At the PBE level, CuBiOTe (P4/nmm) shows a lattice constant a of 4.061 Å, a lattice constant c of 9.733 Å, a density of 8.611 g/cm³, a mean distance to the nearest neighbour of 2.522 Å, a shortest distance from Bi to its first shell of neighbours of 2.374 Å and a longest distance from Bi to its first shell of neighbours of 2.374 Å. In the lab, it shows a = 4.041, c = 9.524 Å. At the PBE+D3(BJ) level, ordered W0.75Mo0.25S2 (No. 187) (biaxial ε∥ = -1.5%, (0001) plane) shows a lattice constant a of 3.106 Å, a lattice constant c of 24.38 Å, a density of 7.372 g/cm³, a mean distance to the nearest neighbour of 2.396 Å, a shortest distance from S to its first shell of neighbours of 2.390 Å and a longest distance from S to its first shell of neighbours of 2.398 Å. At the PBE+D3(BJ) level, S4 Sn1 V1 (No. 12) shows a lattice constant a of 12.49 Å, a lattice constant b of 3.449 Å, a lattice constant c of 6.264 Å, a density of 4.226 g/cm³, a mean distance to the nearest neighbour of 2.407 Å and a β of the conventional cell of 119.8 °. At the LDA level, Ga1 Mn1 Pt1 (No. 194) (biaxial ε∥ = -2.4%, (0001) plane) shows a lattice constant a of 4.157 Å, a lattice constant c of 5.355 Å, a density of 13.25 g/cm³, a mean distance to the nearest neighbour of 2.493 Å, a shortest distance from Mn to its first shell of neighbours of 2.677 Å and a longest distance from Mn to its first shell of neighbours of 2.748 Å. When unstrained Ga1 Mn1 Pt1 (P63/mmc) is measured, a = 4.328, c = 5.576 Å (diffraction). At the PBE level, Al2 Co1 Ti1 (No. 139) shows a lattice constant a of 4.404 Å, a lattice constant c of 5.748 Å, a density of 4.790 g/cm³ and a mean distance to the nearest neighbour of 2.629 Å. At the PBEsol level, ordered Ga1.5Al0.5O3 (No. 8) (biaxial ε∥ = +3%, (001) plane) shows a lattice constant a of 12.51 Å, a lattice constant b of 3.097 Å, a lattice constant c of 5.693 Å, a density of 5.164 g/cm³, a mean distance to the nearest neighbour of 1.874 Å and a shortest distance from O to its first shell of neighbours of 1.839 Å. At the PBE+D3(BJ) level, S1 Se1 W1 (No. 8) (biaxial ε∥ = -0.8%, (100) plane) shows a lattice constant a of 25.68 Å, a lattice constant b of 3.190 Å, a lattice constant c of 5.521 Å, a density of 8.864 g/cm³, a mean distance to the nearest neighbour of 2.445 Å and a shortest distance from S to its first shell of neighbours of 2.396 Å. According to PBEsol, MgZnSn2O6 (R3) (+2% biaxial strain in the (0001) plane) has a lattice constant a of 5.397 Å, a lattice constant c of 13.87 Å, a density of 6.024 g/cm³, a mean distance to the nearest neighbour of 2.055 Å, a shortest distance from Zn to its first shell of neighbours of 2.050 Å and a longest distance from Zn to its first shell of neighbours of 2.050 Å. At the PBE+U level, Bi1 Co4 K1 O7 (No. 36) shows a lattice constant a of 6.337 Å, a lattice constant b of 10.98 Å and a lattice constant c of 10.34 Å. At the PBEsol level, Ba1 Pd2 Sb2 (No. 123) shows a lattice constant a of 4.498 Å, a lattice constant c of 6.096 Å, a density of 7.994 g/cm³, a mean distance to the nearest neighbour of 2.868 Å, a shortest distance from Sb to its first shell of neighbours of 2.700 Å and a longest distance from Sb to its first shell of neighbours of 3.109 Å. According to r2SCAN, MgZn4O5 (P3m1) (P3m1 order with 20% unlike pairs) has a lattice constant a of 3.250 Å, a lattice constant c of 25.95 Å, a density of 5.119 g/cm³ and a mean distance to the nearest neighbour of 1.973 Å. According to PBEsol, ordered PtSi0.25Ge0.75 (No. 6) (biaxial ε∥ = -1%, (100) plane) has a lattice constant a of 5.777 Å, a lattice constant b of 3.644 Å, a lattice constant c of 5.976 Å, a density of 13.55 g/cm³, a mean distance to the nearest neighbour of 2.467 Å and a shortest distance from Ge to its first shell of neighbours of 2.490 Å. At the PBEsol level, rutile-type ZrO2 (biaxial ε∥ = +1.2%, (001) plane) shows a lattice constant a of 4.912 Å, a lattice constant c of 3.219 Å, a density of 5.269 g/cm³, a mean distance to the nearest neighbour of 2.101 Å, a shortest distance from O to its first shell of neighbours of 2.101 Å and a longest distance from O to its first shell of neighbours of 2.122 Å. Experiment gives unstrained ZrO2 (phase not stated) a density of 5.89 g/cm³. According to PBEsol, ordered Sr0.5Ca0.5ZrO3 (No. 121) (+1% strain applied along the [001] axis) has a lattice constant a of 5.661 Å, a lattice constant c of 8.370 Å, a density of 5.028 g/cm³, a mean distance to the nearest neighbour of 2.176 Å, a shortest distance from O to its first shell of neighbours of 2.083 Å and a longest distance from O to its first shell of neighbours of 2.093 Å. At the PBEsol level, a two-dimensional (2D) nanosheet of ordered Hf0.5Zr0.5O2 (uniaxial ΔL/L0 = +1% along the in-plane direction orthogonal to a shortest lattice vector) shows a lattice constant a of 3.221 Å, a lattice constant b of 5.649 Å, a mean distance to the nearest neighbour of 2.093 Å, a height between the outermost atoms of 1.909 Å, a shortest distance from O to its first shell of neighbours of 2.090 Å and a longest distance from O to its first shell of neighbours of 2.122 Å. At the PBE level, ordered Sn0.5Ge0.5O2 (No. 119) shows a lattice constant a of 3.921 Å, a lattice constant c of 9.817 Å, a density of 5.619 g/cm³ and a mean distance to the nearest neighbour of 1.946 Å.